First-principles data

tetragonal Al$_5$AsP$_4$ (space group I-4) | PBE | formation energy -0.60 eV per atom
Sb$_2$Te$_3$, 2D slab, in-plane ε$_{xx}$ = ε$_{yy}$ = +1% | PBE+D3(BJ) | energy relative to the unstrained cell 1.440 meV/atom | mean in-plane stress, positive in tension 0.760 N/m
wurtzite AlP | HSE06 | theoretical band gap 2.75 eV; vs measured: AlP (F-43m): band gap 2.45 eV (300 K, indirect absorption edge)
tetradymite-type Sb$_2$SeTe$_2$ (space group R-3m), +1.5% (0001) biaxial strain | MACE-MPA-0+D3(BJ) (machine-learned potential) | lowest optical phonon at the zone centre (negative if imaginary) 53.81 cm⁻¹
Ga2AlN3 (space group Immm), -1% uniaxial strain along [100] | HSE06@PBE | theoretical smallest direct gap 2.692 eV; vs measured: Ga2AlN3 (alloy, P63mc): band gap 4.09 eV (film, photoluminescence peak)
orthorhombic HfSe$_4$Ti (space group Cmmm), +4.5% [100] uniaxial strain | PBEsol | volume 24.3 Å³ per atom
trigonal MoN$_2$Ti (space group P-3m1) | PBE | density of states within about 0.4 eV of the Fermi level 0.364 states/eV per atom | energy relative to the P-6m2 order with 12% unlike pairs -23.27 meV/atom
zinc-blende HgSe | PBE+D3 | bulk modulus 48 GPa; vs measured: bulk modulus 50 GPa
HgSiSb2 (space group R3m), at 3 GPa | LDA | volume 28.5 Å³ per atom
tetragonal K$_3$Nb$_2$O$_9$Ta (space group P4mm), +2% [110] uniaxial strain | MACE-MPA-0 (machine-learned potential) | energy relative to the unstrained cell 3.703 meV/atom | uniaxial stress, positive in tension 4.422 GPa
orthorhombic LiO$_3$Ta (space group Cmcm) | RPBE (remark: doubtful: it includes the strain energy of another functional's geometry) | energy relative to the Pnma structure -8.47 meV/atom
rhombohedral BrCl$_2$ISr$_2$ (space group R3m), under biaxial strain of +3.6% in the (0001) plane, other dimensions fixed | PBE | hole mass (harmonic mean over directions) 1.803 m_e | energy relative to the unstrained cell 13.20 meV/atom | mean in-plane stress, positive in tension 1.611 GPa
cristobalite-type BO$_4$P (space group I-4), +1.6% (001) biaxial strain | HSE06@PBE | theoretical band gap 9.34 eV
hexagonal Na (space group P6$_3$/mmc) | PBE | resistivity times mean free path, ρλ (in the basal plane) 14.19 10⁻¹⁶ Ω m² | resistivity times mean free path, ρλ (along c) 14.22 10⁻¹⁶ Ω m²
Li5As (space group R32) | revPBE | density of states within about 0.2 eV of the Fermi level 0.357 states/eV per atom
Mg₂Cd₂SSeTe₂ (space group Pmm2), biaxially strained by -0.5% in the (001) plane | r2SCAN | electron effective mass 0.18 electron masses
monoclinic GeO$_8$TiZr$_2$ (space group Cm), -2.4% (010) biaxial strain | LDA (remark: doubtful) | electron effective mass 4.45 electron masses
beta-NOTa (space group P2$_1$/c), uniaxially strained by -3.6% along [001], zero transverse strain | PBE | theoretical band gap 1.85 eV; vs measured: unstrained NOTa (P21/c): band gap 2.5 eV (approximate value)
tetragonal CrHf$_5$In$_2$ (space group I4/mcm) | PBE | formation energy -0.11 eV per atom
tetragonal Al$_3$Mo$_2$ (space group I4/mmm) | PET-MAD-S 1.6 (machine-learned potential) | shear modulus (Hill average) 67.44 GPa | Young's modulus (Hill average) 174.6 GPa | elastic constant C11 178.9 GPa | elastic constant C12 137.2 GPa | elastic constant C13 85.36 GPa | elastic constant C33 314.9 GPa
B1 AsGa | LDA | bulk modulus 88 GPa; vs measured: AsGa (F-43m): bulk modulus 74.8 GPa (single crystal, 300 K, from single-crystal elastic constants)
1T-NiTe2 (space group P-3m1) | PBE+D3(BJ) (remark: doubtful) | energy relative to the Pa-3 structure -34.18 meV/atom
rhombohedral BiLaO$_6$Ti$_2$ (space group R32) | r2SCAN | density of states within about 0.2 eV of the Fermi level 0.415 states/eV per atom
tetragonal Ca$_4$O$_5$Zn (space group I4/mmm) | PBE | formation energy -2.60 eV per atom